## Al6C3N2 (R-3m, No. 166)
DFT-HSE06 results
theoretical least direct gap: 1.31 eV
density: 3.05 g/cm³
energy above competing phases: 102 meV/atom
lab value: density = 3.04 g/cm³

## Na2LaAcO2N2H2 (C2/m)
PBE0 results
theoretical least direct gap: 4.07 eV
density: 5.26 g/cm³
energy above competing phases: 44 meV/atom

## Bi2Se3 (P63mc)
r²SCAN+rVV10 results
volume: 29.3 Å³ per atom
lab value: Bi2Se3 (R-3m): volume = 28.38 Å³/atom (diffraction)

## hP12-WB2 (P63/mmc), (10-12) surface
DFT-r2SCAN results
work function: 4.70 eV

## CaPt2Ga2 intermetallic (I4/mmm, No. 139), (112) surface
DFT-r2SCAN results
surface energy: 1.09 J/m²

## sodium neodymium sulfide (NaNdS2) (R-3m, No. 166)
r²SCAN+rVV10 results
energy of formation: -2.09 eV per atom

## Li2AgSbS4 (I-42m)
DFT-HSE06 results
theoretical least direct gap: 2.57 eV

## lithium carbide (LiC5) (Cmmm, No. 65)
DFT-r2SCAN results
volume: 8.3 Å³ per atom

## Ba3BeV4(PO4)8 (P1, No. 1)
r²SCAN+U results
remark: the magnetic order is undecided
net moment: 0.08 μB per atom

## (11-20) BiIn(BO3)2 surface (R-3, No. 148)
DFT-r2SCAN results
surface energy: 0.77 J/m²

## vanadium molybdenum carbide (VMoC2) (R-3m, No. 166)
DFT-r2SCAN results
density: 7.36 g/cm³
energy above competing phases: 183 meV/atom
cohesive energy: 6.57 eV/atom
states at Fermi level: 0.55 per eV per atom

## V7SiO20 (P-1, No. 2)
r²SCAN+U results
energy of formation: -2.25 eV per atom

## nickel osmium oxide (Ni37Os2O40) (P1, No. 1)
r²SCAN+U results
net moment: 0.03 μB per atom

## La2FeIr2 (C2/c)
DFT-r2SCAN results
net moment: 0.00 μB per atom

## CsAgTe (Pmma)
the study of doping limits (r²SCAN, against HSE06's band edges) results
p-type doping limit above the valence-band top: 0.25 eV
n-type doping limit below the conduction-band bottom: 0.64 eV
lower doping limit: 0.25 eV

## platinum aluminum germanide (Pt4Al3Ge4) (R-3m, No. 166)
DFT-r2SCAN results
energy of formation: -0.64 eV per atom

## Sr6Mn2TiGe3O18 (Cmmm, No. 65)
DFT-r2SCAN results
density: 5.92 g/cm³
energy above competing phases: 46 meV/atom
cohesive energy: 5.49 eV/atom

## Sr2TaO4Cl (Pbcm)
DFT-r2SCAN results
bulk modulus: 51 GPa

## strontium lanthanum aluminum oxide (SrLa3Al4O12) (P4/mmm, No. 123)
r²SCANh results
volume: 10.8 Å³ per atom

## LuScCu4 intermetallic (F-43m, No. 216)
DFT-r2SCAN results
volume: 15.3 Å³ per atom

## In(SeO4)(OH) (P-1, No. 2)
HSE06+D3 results
theoretical band gap: 4.86 eV

## hafnium germanide (Hf3Ge) (P42/n, No. 86), (110) surface
DFT-r2SCAN results
work function: 3.51 eV

## Nb3SeS3 (P21/m, No. 11)
r²SCAN+rVV10 results
bulk modulus: 94 GPa

## HgCdTeSe (I212121, No. 24)
r²SCAN+rVV10 results
shear modulus: 13 GPa
Young's modulus: 37 GPa